| Compound | Space group | Case | observed | Method | Atomic volume [A^3/atom] |
|---|---|---|---|---|---|
| C6H5N3OS | P21 | at 2 GPa | C6H5N3OS (P21) at ambient pressure: volume 10.86 Å³/atom (diffraction) | r2SCAN+D3(BJ) | 9.3 |